Calculated properties

Compound; Space group; Case; Theory; Cell volume per atom [Å^3/atom]; experimental value
Ta2P; I4/mcm; -; HSE06 hybrid DFT; 15; -
BaYbCu2Se2F2; P4mm; -; DFT (PBEsol); 17; -
Pt2In3; P-3m1; -3% uniaxial strain along [0001]; PET-OMAD-S (machine-learned potential); 20; -
Ba2Au4Zn3Ga; P-4m2; +4.5% biaxial strain in the (001) plane; MACE-MPA-0 (machine-learned potential); 24; -
ScSbS; P4/nmm; +3% uniaxial strain along [001]; r2SCAN meta-GGA; 22; -
Lu2Pb2O7; Fd-3m; -; MACE-MPA-0 (machine-learned potential); 13; -
NiAs-type aluminium arsenide; -; -; r²SCAN-L; 18; AlAs (F-43m): volume 22.67 Å³/atom (diffraction)
Ca3La3As2PS3; Cm; -; r²SCAN+D3(BJ); 26; -